DFT results

PBE0@PBE predicts that MgO (Fm-3m) (+1.2% biaxial strain in the (001) plane) has a calculated minimum vertical band gap of 6.729 eV. Experiment gives unstrained MgO (rock-salt, Fm-3m) a band gap of 7.8 eV (approximate). GGA-PBEsol gives zinc-blende InP a calculated minimum vertical band gap of 0.556 eV. Experimentally, it has a band gap of 1.35 eV (sphalerite, at Γ). GGA-PBE predicts that Li2HfMoO6 (R-3) has a calculated minimum vertical band gap of 2.440 eV. HSE predicts that MgO3Zn2 (No. 186) has a calculated minimum vertical band gap of 3.002 eV. In experiments on MgO3Zn2 (alloy, P63mc), the band gap is 3.99 eV (film, optical transmission). HSE predicts that O2Sn (No. 152) has a calculated minimum vertical band gap of 3.487 eV. In the lab, O2Sn (P42/mnm) shows a band gap of 3.6 eV (bulk). HSE06@PBE predicts that AsO4Ta (No. 65) (with the lattice vectors of SbTaO4) has a calculated minimum vertical band gap of 2.834 eV. GW (G0W0@LDA) gives rhombohedral BaO3Ti (-0.8% [0001] uniaxial strain) a calculated minimum vertical band gap of 4.225 eV. In experiments on unstrained BaO3Ti (tetragonal, P4mm), the smallest direct gap is 3.13 eV (single crystal, 298 K, from k^2 extrapolation, optical absorption edge). GGA-PBE gives O6TiZr2 (No. 164) a calculated minimum vertical band gap of 2.032 eV. LDA predicts that In3P2As (Imm2) (+4.5% uniaxial strain along [100]) (remark: doubtful: the gap is so narrow that the bands may be crossed or inverted) has a calculated minimum vertical band gap of 0.084 eV. WC predicts that Pb2Se4Si (No. 14) (+1% [001] uniaxial strain) has a calculated minimum vertical band gap of 1.736 eV. r²SCAN gives Bi2O2Se (No. 139) a calculated minimum vertical band gap of 1.906 eV. AM05 predicts that Ba2HgIn2O6 (No. 166) has a calculated minimum vertical band gap of 0.362 eV. HSE03 gives Ga5P2As3 (R3m) a calculated minimum vertical band gap of 1.620 eV. In experiments on GaAs0.6P0.4 (alloy, F-43m), the band gap is 1.91 eV (300 K). HSE06@PBE predicts that GaAlAsSb (P3m1) has a calculated minimum vertical band gap of 0.868 eV. GGA-PBEsol gives CdCl6Cs2Pb (No. 123) (under biaxial strain of +1% in the (001) plane, other dimensions fixed) a calculated minimum vertical band gap of 2.396 eV. LDA predicts that HORb (No. 11) (-0.75% equibiaxial strain in (010)) has a calculated minimum vertical band gap of 3.461 eV. LDA predicts that tetragonal Cu2HgI4 (-2.4% equibiaxial strain in (100)) has a calculated minimum vertical band gap of 0.684 eV. In experiments on Cu2HgI4 (I-42m), the band gap is 1.96 eV (film, optical measurement). B3PW91 predicts that PbS (Fm-3m) (on the lattice of PbSe) has a calculated minimum vertical band gap of 1.669 eV. In experiments on unstrained PbS (rocksalt, Fm-3m), the smallest direct gap is 0.41 eV (300 K, direct). r²SCAN gives W3MoO12 (Cm) (+1.2% uniaxial strain along [100]) a calculated minimum vertical band gap of 1.646 eV. GW (G0W0@LDA) gives O4SiTi (No. 216) a calculated minimum vertical band gap of 7.502 eV. PBE+D3 predicts that CdSb (No. 61) (-0.75% equibiaxial strain in (001)) has a calculated minimum vertical band gap of 0.360 eV. WC predicts that BaPb2S3 (P-3m1) has a calculated minimum vertical band gap of 1.086 eV. AM05 predicts that Al2GaO6Sc (No. 146) (-1.5% equibiaxial strain in (0001)) has a calculated minimum vertical band gap of 5.070 eV. GGA-PBE gives Ca4O5Zn (No. 139) (+1.6% [001] uniaxial strain) a calculated minimum vertical band gap of 2.464 eV.